[r²SCAN+rVV10] Ga4SiSb2Se (space group No. 121): formation energy = -0.2 eV atom⁻¹
[DFT-r2SCAN] LuMnGe2 (space group Cmmm): formation energy = -0.6 eV atom⁻¹
[DFT-r2SCAN] Li2Er2B2SeO10 (space group P21/c): formation energy = -2.6 eV atom⁻¹
[DFT-r2SCAN] NaBaSbS3 (space group No. 14): formation energy = -1.4 eV atom⁻¹
[DFT-r2SCAN] Zr6CuO (space group No. 2): formation energy = -0.7 eV atom⁻¹
[r²SCAN+rVV10] In2SiTe6 (space group C2/c): formation energy = -0.2 eV atom⁻¹
[r²SCANh] cobalt chromite spinel: formation energy = -2.3 eV atom⁻¹ [experiment: formation enthalpy = -1430 kJ/mol, or -2.12 eV/atom (298 K, thermochemical tables)]
[DFT-r2SCAN] Ti3OsB4 (space group No. 47): formation energy = -1.0 eV atom⁻¹
[DFT-r2SCAN] Hf3TiC4 (space group No. 166): formation energy = -1.0 eV atom⁻¹
[DFT-r2SCAN] La5IrS4 (space group No. 139): formation energy = -2.1 eV atom⁻¹
[DFT-r2SCAN] PdSnAs (space group P21/c): formation energy = -0.3 eV atom⁻¹
[r²SCAN+rVV10] ZnAuGaSe3 (space group No. 8): formation energy = -0.5 eV atom⁻¹
[r²SCAN+U] Cu2MgO4 (space group I41/amd): formation energy = -1.2 eV atom⁻¹
[DFT-r2SCAN] Pd2CuCd (space group No. 123): formation energy = -0.3 eV atom⁻¹
[DFT-r2SCAN] YMn2O6 (space group No. 162): formation energy = -2.4 eV atom⁻¹
[DFT-r2SCAN] TiV3 (space group No. 129): formation energy = 0.0 eV atom⁻¹